First-principles data

1. WSO6, two-dimensional (2D) nanosheet: r2SCAN+rVV10 (remark: doubtful) density of states within about 0.2 eV of the Fermi energy 0.118 states/eV per atom
2. TaWMoP3 [Amm2]: rVV10 theoretical band-gap energy 0.00 eV
3. PbCaFeBiO6 [F-43m]: DFT-PBEsol V/N 13.2 Å³ per atom
4. CsPbI2Br perovskite [P4/mmm]: WC (remark: doubtful: it includes the strain energy of another functional's geometry) ΔE relative to Pmmm -12.58 meV per atom
5. monoclinic Ti2GaSeS2 [C2, No. 5], under uniaxial strain of +1.2% in the [010] direction: DFT-PBE density of states within about 0.2 eV of the Fermi energy 0.750 states/eV per atom, strain energy E_s 0.591 meV per atom, stress along the uniaxial loading direction (positive for tension) 0.785 GPa
6. cubic Y4PS3 [Pm-3m, No. 221]: WC density of states within about 0.2 eV of the Fermi energy 0.366 states/eV per atom
7. cubic ordered Ti0.5Hf0.5O2 [F-43m, No. 216]: HSE03 theoretical minimum direct band gap 5.538 eV
8. tetragonal Ba3HfSn2O9 [P4/mmm, No. 123], (001) in-plane biaxial strain of -2%: DFT-r2SCAN lattice strain Δd/d_0 of the (001) planes 1.258 %
9. rhombohedral Zr3Mo3Si2 [R32, No. 155], (0001) in-plane biaxial strain of -1%: PET-OMAD-S (machine-learned potential) strain energy E_s 3.044 meV per atom, average in-plane stress (tensile positive) -2.980 GPa
10. BaMn3O4 [R-3c]: PBE+U formation energy from the elements -1.93 eV atom⁻¹
11. orthorhombic NiSO4 [Cmcm, No. 63]: DFT-r2SCAN net spin moment 0.00 μ_B/atom
12. K2Co2Nb4O13 [C2/m]: PBE+U formation energy from the elements -2.64 eV atom⁻¹
13. ferroelectric LiNbO3 [R3c]: PBE0@PBE theoretical band-gap energy 6.16 eV [experiment: optical gap 3.7 eV (298 K)]
14. monoclinic Ge2Bi2SeTe4 [Cm, No. 8]: WC (remark: doubtful: the k-points may have missed a band edge, or a crossing of bands) theoretical band-gap energy 0.26 eV
15. monoclinic YScAlN3 [C2/m, No. 12]: DFT-r2SCAN formation energy from the elements -1.71 eV atom⁻¹
16. tetragonal CuGaO2 [P4/mmm, No. 123]: MACE-MPA-0 (machine-learned potential) formation energy from the elements -0.95 eV atom⁻¹
17. monoclinic Pb3Ti2SnO9 [Cm, No. 8], (001) in-plane biaxial strain of -0.75%: DFT-PBE V/N 14.5 Å³ per atom
18. Zr2Fe2AsI [R3m], +2.4% shear strain between [1-100] and [0001]: rev-vdW-DF2 theoretical band-gap energy 0.49 eV
19. o-HfO2 [Pca21, No. 29], under uniaxial strain of +0.8% in the [010] direction: DFT-PBEsol (remark: without LO-TO splitting) highest optical phonon frequency at Γ 729 cm^-1 [experiment: unstrained HfO2 (P21/c): highest zone-centre phonon 773 cm⁻¹ (Raman scattering)]
20. tetragonal Zn3Ge2 [P4/mbm, No. 127]: DFT-PBEsol density of states within about 0.2 eV of the Fermi energy 0.364 states/eV per atom
21. tetragonal Cd3F2Br4 [I4/mmm, No. 139], (001) in-plane biaxial strain of +0.8%: rev-vdW-DF2 theoretical minimum direct band gap 1.726 eV
22. cubic Mg2C [Fm-3m, No. 225], -3.6% strain along [001], no Poisson relaxation: PBE0@PBE theoretical minimum direct band gap 3.044 eV
23. hexagonal Ti2P4Se [P-6m2, No. 187]: DFT-r2SCAN density of states within about 0.2 eV of the Fermi energy 0.543 states/eV per atom
24. WReS4 [P-6m2]: r2SCAN+D3(BJ) formation energy from the elements -0.70 eV atom⁻¹